Li2AlBS4 in I-4 was studied in rSCAN (remark: doubtful: it includes the strain energy of another functional's geometry), where its formation energy equals -1.2 eV per atom.
orthorhombic Sr$_4$N$_2$Se in Cmcm was studied in r2SCAN+rVV10 (remark: doubtful: it includes the strain energy of another functional's geometry), where its formation energy equals -1.2 eV per atom.
Within TM, trigonal Sc$_2$HfCu$_2$ in P-3m1 is found to have a formation energy of 0.1 eV per atom.
Within DFT (LDA), tetragonal SrAgIn$_2$Ge in I4mm is found to have a formation energy of -0.4 eV per atom.
Within AM05, tetragonal Cs$_5$AuI$_4$ in I4/mmm (remark: doubtful: it includes the strain energy of another functional's geometry) is found to have a formation energy of -1.3 eV per atom.
Within DFT (r2SCAN), AlB4N3P2 in R3m is found to have a formation energy of -0.6 eV per atom.
RbScZnBrCl5 in P1 was studied in SevenNet-l3i5+D3(BJ) (machine-learned potential), where its formation energy equals -1.9 eV per atom.
Within mBEEF, LuSc2In2N5 in Imm2 (remark: doubtful: it includes the strain energy of another functional's geometry) is found to have a formation energy of -1.1 eV per atom.
trigonal TiV$_2$Rh$_9$ in P-3m1 was studied in MS-PBEl, where its formation energy equals -0.5 eV per atom.
tetragonal HfTiNbPd in P4mm was studied in AM05+SOC (remark: doubtful: it includes the strain energy of another functional's geometry), where its formation energy equals -0.3 eV per atom.
Within BEEF-vdW, L10 TiAl is found to have a formation energy of -0.4 eV per atom. Experiment gives it a formation enthalpy of -72.7 kJ/mol.
hexagonal SrAg$_3$AlGa in P6$_3$/mmc was studied in hybrid DFT (HSE06), where its formation energy equals -0.2 eV per atom.
Within GAM, Sc2Ag3 in I4/mmm is found to have a formation energy of -0.1 eV per atom.
hexagonal Ti$_6$AgSb$_2$ in P-62m was studied in optB86b-vdW, where its formation energy equals -0.2 eV per atom.
tetragonal Sc$_3$Rh$_2$Ag in P4/mmm was studied in DFT (r2SCAN), where its formation energy equals -0.8 eV per atom.
Within DFT-PBEsol, TiTaSi3C5 in P3m1 is found to have a formation energy of 0.0 eV per atom.